According to r2SCAN, Ag$_2$CoSnS$_4$ (space group I$\bar{4}$) has a net spin moment of 0.00 μB/atom. According to MS-PBEl, CaPtGa6 (space group P4/mmm) has a DOS near E$_F$ (about ±0.2 eV) of 0.310 states/eV per atom. At the r2SCAN level, VRh (space group Cmmm) shows an a-axis lattice constant of 5.738 Å, a cell parameter along the b axis of 6.701 Å, a unit-cell parameter c of 2.794 Å, a mass density of 9.510 g/cm3, a mean NN distance of 2.487 Å and a shortest center-to-vertex distance in the V coordination polyhedron of 2.340 Å. At the BEEF-vdW level, Ti3Ni4 (space group I4/mmm) shows a cell volume per atom of 13.3 Å³ per atom. When Ti3Ni4 (R-3) is measured, the volume is 13.03 Å³/atom (293 K, diffraction). At the LDA level, C$_4$H$_5$ClN$_2$O$_4$ (space group P2$_1$/c) (at p = 4.5 GPa) (remark: doubtful) shows a hole effective mass (harmonic mean over directions) of 6.011 m0. According to r2SCAN, Fe$_3$CoNi$_8$ (space group C2/m) (remark: doubtful: it includes the strain energy of another functional's geometry) has an E$_f$ of -0.12 eV per atom. At the vdW-DF3-opt2 level, CuRu$_4$Ni$_3$ (space group P2/m) (remark: doubtful: the average over energy may be far from the value at the Fermi level itself, and can even change the other way) shows a DOS near E$_F$ (about ±0.2 eV) of 1.312 states/eV per atom. At the HSE06 level, Sr$_3$SnSe (space group Pm$\bar{3}$m) shows a cell volume per atom of 38.9 Å³ per atom.